Calculated properties

BaLaS2Br in P4/nmm, No. 129
functional: DFT-r2SCAN
enthalpy of formation: -2.29 eV per atom

SnS2 in Fd-3m, No. 227
functional: DFT-PBEsol
volume: 23.1 Å³/atom

Cu3AsSe4 in Pmn2_1, No. 31, in the Cu3AsS4 lattice
functional: DFT-PBEsol
average nearest-neighbor distance: 2.333 Å
average distance from the Se site to its 4 nearest neighbors: 2.381 Å

Bi2O3 in R3m
functional: HSE06+D3
volume: 18.9 Å³/atom
lab value: Bi2O3 (P-421c): volume = 16.91 Å³/atom (diffraction)

Y3InN2 in P63/mmc, at 8 GPa
functional: DFT-PBEsol
density of electronic states g(E) within roughly 0.4 eV on either side of the Fermi level: 0.415 states/eV per atom

TiRu2Ni in P4/mmm, No. 123, in the WRu2Ni lattice
functional: DFT-r2SCAN
second-order elastic constant C13: 212.0 GPa
second-order elastic constant C33: 271.8 GPa
second-order elastic constant C44: 153.8 GPa
maximum site-projected spin moment: 0.000 μ_B
isotropic Poisson ratio (VRH): 0.321
isotropic aggregate VP: 6.129 km/s

4H-GeC in P6_3mc, No. 186, -1.5% [0001] uniaxial strain
functional: r2SCAN+D3(BJ)-ATM
volume: 11.7 Å³/atom

Ga2GeS5 in Cmcm
functional: DFT-HSE06
computed energy band gap: 1.88 eV

Sc3Y2Ga2N7 in R3m, No. 160
functional: r2SCAN+rVV10
computed minimum direct energy gap: 1.427 eV

CIn4Cl6O in R3m, No. 160
functional: rVV10
remark: without LO-TO splitting
highest phonon wavenumber at q = 0 (without LO–TO splitting): 2133 cm⁻¹

Cs2NaVClF5 in I4mm, No. 107, collinear AFM, moments changing sign from one (001) plane to the next
functional: HSEsol
net magnetization: 0.00 μ_B/atom

BeMg3S2Se2 in R3m, No. 160
functional: DFT-PBEsol
K0: 58 GPa

TiFe2Ga in P4/mmm
functional: DFT-PBEsol
uniaxial magnetocrystalline anisotropy constant Ku (positive for easy axis): 0.105 MJ/m³
orbital part of the moment on the most strongly magnetic element: 0.022 μ_B
isotropic Poisson ratio (VRH): 0.292
isotropic aggregate VP: 6.459 km/s
vt (polycrystal): 3.501 km/s
elastic Debye temperature θD: 509.8 K

VN in I4_1md, No. 109
functional: GAM
K0: 311 GPa
lab value: VN (Fm-3m): bulk modulus = 267.7 GPa (film, from elastic constants measured by line-focus acoustic microscopy)

SrScO3 in Pm-3m, No. 221
functional: DFT-r2SCAN
ρ_calc: 4.354 g/cc
average nearest-neighbor distance: 2.219 Å
a-axis length: 4.099 Å
average distance from the Sc site to its 6 nearest neighbors: 2.050 Å

VMnAl2 in P4/mmm, No. 123
functional: DFT-PBEsol
vt (polycrystal): 3.705 km/s
elastic Debye temperature θD: 518.8 K

PbTa2O6 in P4/mmm, No. 123
functional: DFT-r2SCAN
second-order elastic constant C33: 395.8 GPa
second-order elastic constant C44: 60.86 GPa
isotropic Poisson ratio (VRH): 0.310
isotropic aggregate VP: 6.277 km/s
vt (polycrystal): 3.291 km/s
elastic Debye temperature θD: 455.6 K

GeSn4S2Te3 in I4/mmm
functional: PET-MAD-S 1.6 (machine-learned potential)
enthalpy of formation: -0.22 eV per atom

Ca2CdH6 in I4/mmm, No. 139
functional: DFT (LDA)
enthalpy of formation: -0.41 eV per atom

W3Co2Al3 in P-62m, No. 189, +1.2% (11-20) biaxial strain
functional: DFT-HSE06
volume: 14.3 Å³/atom

V2TiS4Se2 in P3m1
functional: rev-vdW-DF2
ρ_calc: 4.228 g/cc
average nearest-neighbor distance: 2.427 Å
a-axis length: 3.256 Å
unit cell dimension c: 18.65 Å
average distance from the Ti site to its 6 nearest neighbors: 2.526 Å

Ga5P3As2 in C2, +2.25% shear strain between [010] and [001]
functional: PET-OMat-S (machine-learned potential)
E_strained − E_unstrained: 1.870 meV per atom
shear stress component: 1.245 GPa

1T-PdSe2 in P-3m1, started as octahedral (1T)
functional: rVV10
volume: 21.1 Å³/atom
lab value: PdSe2 (Pbca): volume = 21.20 Å³/atom (diffraction)

Y2Mo2O7 in Fd-3m, +1% biaxial strain in the (001) plane
functional: DFT-r2SCAN
net magnetization: 0.36 μ_B/atom